Calculated properties

monoclinic Nb2CuTe4 [Pm, monoclinic]; r²SCAN; Cu 3d PDOS at E_F (states/eV/Cu atom) 0.16; Nb 4d PDOS at E_F (states/eV/Nb atom) 0.93; Te 5s PDOS at E_F (states/eV/Te atom) 0.011; Te 5p PDOS at E_F (states/eV/Te atom) 0.24
rhombohedral Y2AsP [R-3m, rhombohedral]; r²SCAN; g(E_F) 0.077 per eV per atom
perovskite CdVO3 [Pnma]; HSE06; calculated E_g (direct) 1.94 eV
tetragonal MnMg6CuO8 [P4/mmm, tetragonal]; HSE06; calculated energy gap 0.00 eV
orthorhombic NiCoFeV [Pmmm, orthorhombic]; r²SCAN; ρλ product along the least favorable axis 17.3 ×10⁻¹⁶ Ω m²; spin polarization of the current -51 %
CaNbF6 [C2/m]; r²SCAN; ⟨V_Bader⟩(Ca) 12.0 Å^3; ⟨V_Bader⟩(Nb) 10.6 Å^3; ⟨V_Bader⟩(F) 17.4 Å^3
Ti3Ir2Ga [P4/mmm]; r²SCAN; EFG tensor eigenvalue V_zz for Ga -9.19 ×10²¹ V/m²; Ga quadrupolar asymmetry parameter η_Q 0.00; Ga NQCC (absolute value) 38.0 MHz; maximum gallium nuclear quadrupole resonance (NQR) frequency 19.0 MHz
monoclinic lithium orthoniobate [C2/m, monoclinic]; r²SCAN; energy above the convex hull 62 meV/atom; E_coh 5.38 eV/atom; ρ 3.97 g/cm^3
trigonal MoWTe3Se [P3m1, trigonal]; r2SCAN+rVV10 shifted to the HSE06 gap; calculated energy difference ΔE (absorption onset minus band gap) 0.75 eV; threshold energy for direct absorption of 10 per micrometer 1.67 eV; optical absorption coefficient for vertical transitions at a wavelength of 589 nm 30 per μm; limiting efficiency of a 0.5-micrometre-thick solar cell based on the direct absorption spectrum 11.4 %
rhombohedral SnInSb2 [R-3m, rhombohedral], 119Sn Mössbauer spectroscopy; r2SCAN+rVV10; isomer shift (IS) at the Sn site relative to CaSnO3 or SnO2 2.45 mm/s; tin quadrupole splitting Δ -0.06 mm/s; EFG tensor eigenvalue V_zz for Sn 0.67 ×10²¹ V/m²; Sn quadrupolar asymmetry parameter η_Q 0.00
CoAs [Pnma]; r²SCAN (remark: metallic, and in good metals electrons carry most of the heat); B/G ratio 1.88; longitudinal elastic wave velocity (v_l) 5.73 km s⁻¹; transverse elastic wave velocity v_t 3.20 km s⁻¹; mean acoustic wave velocity 3.56 km s⁻¹; T_Debye 448 K; minimum lattice thermal conductivity 1.2 W m⁻¹ K⁻¹; vs expt.: Debye temperature = 397 K (orthorhombic MnP-type, single crystal, calorimetric, heat capacity)
tetragonal NpBa2S6 [P42/nmc, tetragonal]; r2SCAN+rVV10; magnetic moment 0.33 Bohr magnetons per atom
monoclinic Au2Cu5Pt2 [C2/m, monoclinic]; r²SCAN; reflectivity (450 nm) 55 %; reflectivity (550 nm) 61 %; reflectivity (633 nm) 65 %; reflectivity (650 nm) 65 %
CoFe2Br8 [C2/m]; r2SCAN+U+rVV10; Fe–Br nearest-neighbor distance 2.29 angstrom; Co–Br nearest-neighbor distance 2.59 angstrom
monoclinic Sn2Co2VNb [Pm, monoclinic]; r2SCAN shifted to the HSE06 gap; refractive index n (λ → ∞) 4.69; high-frequency dielectric constant 22.0; index of refraction at 589 nm 7.67; long-wavelength refractive-index anisotropy 0.013; birefringence at a wavelength of 589 nm 0.568; threshold energy for direct absorption of 1 per micrometer 1.69 eV
tetragonal copper cadmium germanium sulfide [I-42m, tetragonal]; r²SCAN; germanium 4p occupation number per atom 2.2; sulfur 3p occupation number per atom 4.8; centre of gravity of the occupied S 3p states with respect to the top of the valence band -4.06 eV
orthorhombic Ag3Ba [Pnma, orthorhombic]; r²SCAN; absorptive part of the interband relative permittivity at 3 eV 5.0; absorptive part of the interband relative permittivity at 5 eV 4.2
orthorhombic AlZnPd4 [Pnma, orthorhombic]; r²SCAN; mean atomic volume 14.4 Å^3/atom
orthorhombic Mo7Ta [Cmmm, orthorhombic]; r²SCAN; unscreened Drude plasma energy 7.76 eV; lowest-energy plasmon 11.08 eV; solar absorptance α_s (opaque) 34 %; fraction of daylight transmitted by a 10-nm-thick film 14 %; width of the hyperbolic frequency range 0.00 eV; absorptive part ε_2 of the interband dielectric function averaged from 800 to 2500 nm 28
Sc2Ir2Zn [C2/c]; r²SCAN; unscreened Drude plasma energy 2.43 eV; lowest principal unscreened plasma frequency 2.23 eV; lowest-energy plasmon 12.24 eV; solar absorptance α_s (opaque) 47 %; fraction of daylight transmitted by a 10-nm-thick film 23 %; width of the hyperbolic frequency range 0.00 eV
orthorhombic Sr3BCNCl2 [Pnma, orthorhombic]; r²SCAN; shear modulus of elasticity 13.7 GPa; modulus of elasticity in tension 37.6 GPa; Poisson's ratio 0.37; ρ 3.54 g/cm^3; bulk modulus under hydrostatic loading 48.5 GPa; universal anisotropy index A^U 13
Mg2CoSi2 [C2/m]; r²SCAN; Co 3d PDOS at E_F (states/eV/Co atom) 0.66; Si 3p PDOS at E_F (states/eV/Si atom) 0.30
monoclinic V3Zn2LiO8 [C2/c, monoclinic]; HSE06; highest V on-site moment magnitude within atom-centered spheres 1.46 μ_B
BaAuAl2 [Cmcm]; r²SCAN; barium 5p occupation number per atom 6.0; barium 5p band centre (filled states only, Fermi level at zero) -13.90 eV; gold 5d occupation number per atom 9.6; gold 5d band centre (filled states only, Fermi level at zero) -5.69 eV; aluminum 3p occupation number per atom 2.6; aluminum 3p band centre (filled states only, Fermi level at zero) -2.78 eV
orthorhombic InCuBa [Pnma, orthorhombic]; r²SCAN; Cu–In nearest-neighbor distance 2.68 angstrom; Ba–Cu nearest-neighbor distance 3.17 angstrom
orthorhombic Au5Pd2Y [Pbam, orthorhombic]; r²SCAN; plasma frequency ω_p 4.01 eV; rms Fermi velocity ⟨v_F²⟩^(1/2) 6.48 ×10⁵ m/s; bulk resistivity × electron mean free path 21.2 ×10⁻¹⁶ Ω m²; smallest principal plasma frequency 3.43 eV; maximum plasma frequency 4.39 eV; best-axis ρλ 16.5 ×10⁻¹⁶ Ω m²
Tl2DyBiS4 [P2/m]; r2SCAN+rVV10; ΔE_f -1.12 eV/atom
monoclinic Sn2UTl3S6 [C2/m, monoclinic]; r2SCAN+rVV10; b-axis hole effective mass 0.78 m_0; m_h* at 14° from [10−1] 0.86 m_0; m_h* at 11° from [101] 3.5 m_0
tetragonal Co2MgGe2 [I4/mmm, tetragonal]; r²SCAN; Co 3d PDOS at E_F (states/eV/Co atom) 0.58; Ge 4s PDOS at E_F (states/eV/Ge atom) 0.040; Ge 4p PDOS at E_F (states/eV/Ge atom) 0.22
orthorhombic La3Li4Ge4 [Immm, orthorhombic]; r²SCAN; germanium 4p occupation number per atom 3.3; germanium 4p band centre (filled states only, Fermi level at zero) -1.37 eV
monoclinic Ni2RaS4 [P21/m, monoclinic]; r²SCAN; nearest-neighbour S–S distance 2.11 angstrom; Ni–S nearest-neighbor distance 2.20 angstrom; Ra–S nearest-neighbor distance 3.26 angstrom
BaCe(PO4)2 [C2]; r2SCAN shifted to the HSE06 gap; refractive index n (λ → ∞) 1.86; high-frequency dielectric constant 3.46; index of refraction at 589 nm 1.95; long-wavelength refractive-index anisotropy 0.107; birefringence at a wavelength of 589 nm 0.125; Abbe number V_d 10